DFT results

Task: estimate the GGA-PBE result for BAs (boron arsenide) (P63/mmc).
Answer: mean atomic volume 13 Å3/atom
Experiment gives BAs (F-43m) a volume of 13.63 Å³/atom (diffraction).

Q: What does r²SCAN give for kesterite-type CZGSe (-4.5% (100) biaxial strain)?
A: The mean atomic volume is 21 Å3/atom.
Experiment gives unstrained Cu2ZnGeSe4 (I-42m) a volume of 21.73 Å³/atom (diffraction).

Task: estimate the rigid-ion Morse (force field) result for MgZn2O3 (Cmc21) (-1.5% (001) biaxial strain).
Answer: mean atomic volume 12 Å3/atom

Q: What does LDA give for CuBiSCl2 (Cmcm)?
A: The mean atomic volume is 20 Å3/atom.
In experiments on CuBiSCl2 (Cmcm), the volume is 21.81 Å³/atom (diffraction).